r2SCAN run on YbPt2Si2 in I4/mmm, tetragonal finished: magnetization M = 0.00 μB per atom
optB86b-vdW run on PbS2O6F2 in P-3, trigonal finished: magnetization M = 0.00 μB per atom
HSE06+D3 run on CuGaI2 in P-3m1, trigonal finished: magnetization M = 0.00 μB per atom
r²SCAN+rVV10 run on K4SnSe4 in Pnma, orthorhombic finished: magnetization M = 0.00 μB per atom
PBE run on CsSn2 in P-3m1, trigonal finished: magnetization M = 0.00 μB per atom
r2SCAN run on CaIrP in Pnma, orthorhombic finished: magnetization M = 0.00 μB per atom
r²SCAN+rVV10 run on zirconium triselenide (ZrSe3) in P21/m, monoclinic finished: magnetization M = 0.00 μB per atom
r2SCAN run on YZr2Ta3W4 in P4/mmm finished: magnetization M = 0.00 μB per atom
r2SCAN run on CsAu in Fm-3m finished: magnetization M = 0.00 μB per atom
HSE06+D3 run on sodium azide (NaN3) in R-3m, rhombohedral finished: magnetization M = 0.00 μB per atom
PBEsol run on LaSnTe3 in P21/c, monoclinic finished: magnetization M = 0.00 μB per atom
r2SCAN run on rhombohedral strontium monouranate finished: magnetization M = 0.00 μB per atom
r²SCAN+U run on Sr2CoMnO6 in Fm-3m, cubic finished: magnetization M = 0.71 μB per atom
r²SCAN+rVV10 run on Li4TlSbO6 in C2/m, monoclinic finished: magnetization M = 0.00 μB per atom
r2SCAN run on Ti4VSn3 in P-31m, trigonal finished: magnetization M = 0.09 μB per atom
r²SCAN+rVV10 run on Ba2InN in P21/m, monoclinic finished: magnetization M = 0.00 μB per atom
r2SCAN run on In3Zr4N3 in R-3m, rhombohedral finished: magnetization M = 0.00 μB per atom
r2SCAN run on Ba3SrAl8 in P4/mmm finished: magnetization M = 0.00 μB per atom
r2SCAN run on CsThAu4 in P6/mmm, hexagonal finished: magnetization M = 0.00 μB per atom
r2SCAN run on ThIr2B2 in Fddd, orthorhombic finished: magnetization M = 0.00 μB per atom
r2SCAN run on TbRh2Si2 in I4/mmm, tetragonal (remark: 4f moments left out) finished: magnetization M = 0.00 μB per atom; vs measured: saturation moment per atom 1.81 μB (single crystal, in a saturating field, 4.2 K, extraction magnetometry)
r2SCAN run on KSrBi2O6 in P21/m, monoclinic finished: magnetization M = 0.00 μB per atom
PBE run on BaAlGe in P-6m2, hexagonal finished: magnetization M = 0.00 μB per atom
r²SCAN+rVV10 run on YAgTe2 in P3m1, trigonal finished: magnetization M = 0.00 μB per atom
rev-vdW-DF2 run on TlAl3P2Se2 in I-4m2, tetragonal finished: magnetization M = 0.00 μB per atom
r2SCAN run on CsAcMo2O8 in I4/m, tetragonal finished: magnetization M = 0.00 μB per atom
r²SCAN+rVV10 run on KAgPtCl6 in R3 finished: magnetization M = 0.00 μB per atom
r2SCAN run on Ni2AuSn4 in R-3m, rhombohedral finished: magnetization M = 0.00 μB per atom
r²SCAN+rVV10 run on rocksalt magnesium monosulfide in Fm-3m, cubic finished: magnetization M = 0.00 μB per atom
r2SCAN run on Cs2Pt3AgTl4 in P6/mmm, hexagonal finished: magnetization M = 0.00 μB per atom
optB86b-vdW run on tungsten(IV) selenide (WSe2) in P-62c, hexagonal finished: magnetization M = 0.00 μB per atom
PBE run on CuSb2Se4 in P3m1, trigonal finished: magnetization M = 0.00 μB per atom